Simulation summary

triclinic C14H10N4O4 in #2 (P = 2 GPa) was studied in r2SCAN+D3(BJ), where its atomic volume equals 9.0 Å^3/atom. Measurements on C14H10N4O4 (P-1) at ambient pressure find a volume of 10.53 Å³/atom (298 K, diffraction). rhombohedral BaNbAs2 in #166 was studied in DFT (PBEsol), where its atomic volume equals 23.7 Å^3/atom. stibivanite (Sb2VO5) in #15 (nonmagnetic calculation) was studied in vdW-DF, where its atomic volume equals 16.5 Å^3/atom. In experiments on Sb2VO5 (C2/c), the volume is 14.76 Å³/atom (diffraction). tetragonal FePt3Co12 in #123 was studied in DFT (PBEsol), where its atomic volume equals 11.4 Å^3/atom.